Computed values

With DFT-r2SCAN, we obtain for orthorhombic pentamagnesium digallide in Ibam, no. 72 a resistivity at 300 K of 17.0 μΩ cm.
When Au (Fm-3m) is measured, the resistivity is 2.2 μΩ cm (fcc, 293 K). With DFT-r2SCAN, we obtain for cubic gold in Fm-3m, no. 225 a resistivity at 300 K of 2.9 μΩ cm.
Calculations on SrPd2Si2 in I4/mmm with DFT-r2SCAN yield a resistivity at 300 K of 23.0 μΩ cm.
Measurements on Ti2GeC (P63/mmc) find a resistivity of 30 μΩ cm (211 MAX phase, 300 K). With DFT-r2SCAN, we obtain for Ti2GeC MAX phase in P63/mmc a resistivity at 300 K of 19.0 μΩ cm.
Calculations on orthorhombic Ge3NiSm in Cmmm, no. 65 with DFT-r2SCAN yield a resistivity at 300 K of 30.0 μΩ cm.
With DFT-r2SCAN, we obtain for rhombohedral C4NZr5 in R-3m, no. 166 a resistivity at 300 K of 21.0 μΩ cm.
Calculations on orthorhombic C3HfTa2 in Immm, no. 71 with DFT-r2SCAN yield a resistivity at 300 K of 18.0 μΩ cm.
Experimentally, LaNi2AsN (Cmcm) has a resistivity of 350 μΩ cm (polycrystal, 295 K, DC resistivity). With DFT-r2SCAN, we obtain for LaNi2AsN in Cmcm a resistivity at 300 K of 38.0 μΩ cm.
Calculations on tetragonal As2Pd2Pr in I4/mmm, no. 139 with DFT-r2SCAN yield a resistivity at 300 K of 33.0 μΩ cm.
With DFT-r2SCAN, we obtain for orthorhombic PtSnTb in Pnma, no. 62 a resistivity at 300 K of 39.0 μΩ cm.
With PBEsol with spin–orbit coupling, we obtain for hexagonal Mg4PtRhSi2 in P-6m2, no. 187 a resistivity at 300 K of 8.0 μΩ cm.
With DFT-r2SCAN, we obtain for Zr6C3O2 in C2/m a resistivity at 300 K of 30.0 μΩ cm.
Experiment gives ThP (Fm-3m) a resistivity of 34 μΩ cm (rocksalt, 293 K, specimen not of high purity or density). With DFT-r2SCAN, we obtain for ThP in Fm-3m a resistivity at 300 K of 14.0 μΩ cm.
Calculations on orthorhombic Ag2Sr in Imma, no. 74 with DFT-r2SCAN yield a resistivity at 300 K of 10.0 μΩ cm.
With DFT-r2SCAN, we obtain for Ni2In3 in P-3m1 a resistivity at 300 K of 7.2 μΩ cm.
Calculations on tetragonal AuNb2Sn in I4/mmm, no. 139 with DFT-r2SCAN yield a resistivity at 300 K of 13.0 μΩ cm.
With PBEsol with spin–orbit coupling, we obtain for hexagonal NiPW in P-62m, no. 189 a resistivity at 300 K of 110.0 μΩ cm.
Experiment gives AuIn2 (Fm-3m) a resistivity of 8 μΩ cm (295 K, quoted from Jan et al.). Calculations on AuIn2 in Fm-3m with DFT-r2SCAN yield a resistivity at 300 K of 7.8 μΩ cm.
With DFT-PBEsol, we obtain for cubic Fe13Ge3 in Pm-3m, no. 221 a resistivity at 300 K of 31.0 μΩ cm.
With PBEsol with spin–orbit coupling, we obtain for cubic C3Hf4N in Pm-3m, no. 221 a resistivity at 300 K of 14.0 μΩ cm.
With DFT-r2SCAN, we obtain for tetragonal In8NiY2 in P4/mmm, no. 123 a resistivity at 300 K of 18.0 μΩ cm.
With PBEsol with spin–orbit coupling, we obtain for tetragonal BaPtSn3 in I4mm, no. 107 a resistivity at 300 K of 23.0 μΩ cm.
With PBEsol with spin–orbit coupling, we obtain for tetragonal MoNbW6 in P4/mmm, no. 123 a resistivity at 300 K of 6.5 μΩ cm.
With DFT-r2SCAN, we obtain for tetragonal IrLaP in I4_1md, no. 109 a resistivity at 300 K of 100.0 μΩ cm.